Measurements on Gd2O2S (P-3m1) find a volume of 17.12 Å³/atom (diffraction). When hexagonal Gd2O2S [P-3m1] is calculated with PBEsol, the volume is 16.7 Å³/atom.

When tetragonal ZrIr₂Zn [P4/mmm] is calculated with HSE06, the volume is 15.4 Å³/atom.

When orthorhombic HfRh₂Zn [Pmmm] is calculated with PBEsol, the energy of formation is -0.78 eV/atom.

We ran HSE06 on A15 Cr3Pt [Pm-3n] (at 4.5 GPa) (remark: doubtful: the run may have ended in a false, metastable or unconverged electronic or spin state) and found that its lowest optical phonon at the zone centre (negative if imaginary) is -374.2 cm⁻¹.